DFT-r2SCAN gives GaInCu2Ag2Sc2 (No. 115) an incompressibility of 105 GPa.
DFT-r2SCAN predicts that Cd2SnSTe2 (No. 44) (on the lattice of SnGe2STe2) has a density of states within about 0.2 eV of the Fermi energy of 0.195 states/eV per atom.
PET-OMAD-S (machine-learned potential) predicts that BiYO2Se (No. 63) has a volume of 17 Å³/atom.
DD-RSH-CAM predicts that SeS2 (No. 164) has a theoretical E_g^dir of 1.270 eV.
DFT-r2SCAN gives Al3Ag7 (No. 12) (remark: doubtful) a density of states within about 0.2 eV of the Fermi energy of 0.229 states/eV per atom.
r2SCAN+D3(BJ) predicts that W2NbS5Te (No. 8) (-1% biaxial strain in the (010) plane) has a density of states within about 0.2 eV of the Fermi energy of 0.335 states/eV per atom, an E_strain of 1.800 meV/atom and a mean in-plane normal stress in the tension-positive convention of -1.337 GPa.
DFT-PBEsol predicts that CdBa2SeO6 (No. 225) (on the lattice of Ba2MgSeO6) has a median energy of optical excitations of 8.170 eV.
MACE-MPA-0 (machine-learned potential) gives ErCsTe2 (No. 166) a heat of formation of -1.4 eV per atom.
DFT-r2SCAN predicts that In4BiS3 (I4/mmm) (at 6 GPa) has a volumetric change of -8.059 %.
r2SCAN+D3(BJ) predicts that SiF4 (C2/c) (+1% biaxial strain in the (001) plane) (remark: doubtful) has a directionally averaged hole effective mass (harmonic mean) of 6.935 m₀.
DFT-r2SCAN gives Zn3Mg3S4Se2 (No. 156) (-2% uniaxial strain along [1-100]) an electron effective mass m* of 0.21 m₀.
When V2O5 (Pmmn) is measured, the smallest direct gap is 2.3 eV (powder, diffuse reflectance). HSE06+D3(BJ) predicts that beta-V2O5 (No. 11) has a theoretical E_g^dir of 3.149 eV.